| formula | symmetry | system | theory | result | experimental value |
|---|---|---|---|---|---|
| F2O3P4Si2 | P21 | - | an independent-particle absorption spectrum (r2SCAN+rVV10, shifted to HSE06's gap) | birefringence at 589 nm 0.555; refractive index at 589 nm 2.24; calculated height of the onset of absorption above the band gap 0.00 eV | - |
| SbTi2Zr | P42/mmc | - | r2SCAN | net magnetic moment 0.00 μB per atom | - |
| BeHf8Pd7Sn8 | F-43m | element: Sn | r2SCAN, harmonic | root-mean-square displacement of Sn along one axis at 298 K by r2SCAN 0.072 Å | - |
| BiCsO2 | C2/c | - | G0W0 from r2SCAN (with r2SCAN's spin-orbit coupling added) | calculated least direct gap by G0W0 with spin-orbit coupling 3.98 eV; calculated excess of the least direct gap over the band gap by G0W0 with spin-orbit coupling 0.02 eV | - |
| Ba2KPt3Sb3 | P63/mcm | - | r2SCAN+rVV10 | highest plasma frequency of any direction 4.09 eV; difference between the highest and the lowest plasma frequency 3.07 eV | - |
| lead telluride | P-6m2 | - | r2SCAN+rVV10 | volume 34.5 Å³ per atom | PbTe (Fm-3m): volume 33.73 Å³/atom (diffraction) |
| Zn2SnSe4 | I-4 | - | r2SCAN+rVV10 | Fröhlich coupling α of the electrons 0.38; binding of the electrons' large polaron 9.8 meV; Fröhlich coupling α of the holes 0.73; binding of the holes' large polaron 18.8 meV; mean energy of the longitudinal polar phonons 26 meV; static permittivity behind the polarons 10.4 | - |
| AgCaZn | Pnma | - | r2SCAN | width of the hyperbolic range of photon energy 0.00 eV; chroma C* 2; lightness L* 88; redness a* -2; yellowness b* 1; least plasma energy over polarisations 4.51 eV | - |